Simulation summary

Formula; Space group; Case; Method; Result; lab value
CdZnP2O7; C2; -; r²SCAN; calculated band gap 4.14 eV; -
rhombohedral LaAlO3; R-3c; ion: Ni2+, site: Al; NEVPT2; "energy of Ni²⁺'s ³T2 band 1.49 eV; energy of Ni²⁺'s ³T1(F) band 2.45 eV; energy of Ni²⁺'s ³T1(P) band 3.97 eV"; -
CaIrSi3; I4mm; -; r²SCAN; formation energy -0.67 eV per atom; -
clinocervantite (antimony dioxide); -; -; HSE; calculated band gap 3.51 eV; SbO2 (Pna21): band gap 3.26 eV (powder, UV-vis absorption at room temperature)
SrCd₂I₆; P3̄1m; -; r2SCAN+rVV10; calculated band gap 3.03 eV; -
SiO2: α-quartz with 2 F and 2 H added, and 1 O removed, in charge state +2, structure f66a14; -; -; PBEsol; energy from the start -0.96 eV; -
Ag₂Au₃S₅; C2/m; neutral Ag vacancy (VAg), Ag-rich growth conditions; r²SCAN; formation energy 1.41 eV; -
K₂ZnO₂; Ibam; -; r2SCAN+rVV10; volume 16.4 Å³ per atom; -
Ca₃PtN; Pm3̄m; -; r2SCAN+rVV10; formation energy -0.87 eV per atom; -
D03 PrMg₃; -; -; r2SCAN (on a learned potential's structures, which DFT didn't relax again where its forces were small, with any size correction from that potential's own relaxations); migration barrier for interstitial H in all three directions 0.43 eV; -
Rb₂CuHS₂; P2₁/m; -; r2SCAN+rVV10; "density 3.02 g/cm³; energy above competing phases 22 meV/atom; cohesive energy 3.25 eV/atom"; -
P incorporated in Si(001) at ε = +3% under In exposure with Δμ(In) = −0.9 eV; -; -; r2SCAN; "surface energy 1.41 J/m²; clearing potential -0.704 eV; distance to a phase boundary 0.20 eV; segregation energy -1.35 eV"; -